We ran DFT (r2SCAN) on Sr2ZrCl8 (space group P-1) and found that its calculated minimum vertical gap between the valence and conduction bands is 3.73 eV.
When K3Lu(O2)3 (space group R32) is calculated with hybrid DFT (HSE06), the magnetic moment per atom is 0.00 μB/atom.
We ran DFT (r2SCAN) on hexagonal NdFeNi$_3$B (space group No. 191) (remark: 4f moments left out) and found that its largest atom-resolved magnetic moment is 2.99 μB, its μ$_{0M}$ is 0.48 T, its absolute value of the spin polarization at E$_F$ is 35 % and its FM stabilisation energy against the most favourable competing order is 14 meV per magnetic atom.
We ran DFT-PBE on hexagonal W$_2$Mo$_2$ReC$_5$ (space group No. 187) and found that its G-modulus is 270 GPa and its E is 655 GPa.
We ran DFT (r2SCAN) on cubic Fe$_7$Rh (space group No. 229) and found that its E$_{AFM}$ − E$_{FM}$ at the same geometry is 165.6 meV per magnetic atom, its Δ(E_↑↓ − E_↑↑) per 1% increase in cell volume is 0.03 meV per magnetic atom, its volume expansion with ferromagnetically aligned spins relative to antiferromagnetically aligned spins is 0.02 % and its local moment size ratio m$_{FM}$/m$_{AFM}$ is 1.05.
When TaI2Cl3 (space group Pmmn) is calculated with r2SCAN+D4, the lattice energy is 56.9 kJ/mol.
When O3-sodium chromium oxide is calculated with DFT-PBE, the formation enthalpy is -1.90 eV per atom. As measured, it has a formation enthalpy of -876.5 kJ/mol (298 K, Kubaschewski's thermochemical tables).
When monoclinic BiB$_3$O$_6$ (BIBO) (space group No. 5) is calculated with DFT (r2SCAN), the ε$_{elec}$ from r2SCAN is 3.45. As measured, BiB3O6 (C2) has an electronic permittivity of 2.9 (monoclinic, single crystal, along b, 300 K, polarized IR reflectivity).
When rhombohedral caesium lead fluoride is calculated with DFT-PBE, the calculated band-gap energy is 3.23 eV.
When Ti3Pt3Al2 (space group R-3m) is calculated with DFT (r2SCAN), the formation enthalpy is -0.89 eV per atom.
We ran DFT (r2SCAN) on orthorhombic Cs$_2$AgAu (space group No. 63) and found that its formation enthalpy is -0.16 eV per atom.
When NiCr2S2Cl4 (space group P-1) is calculated with DFT (r2SCAN), the formation enthalpy is -1.15 eV per atom.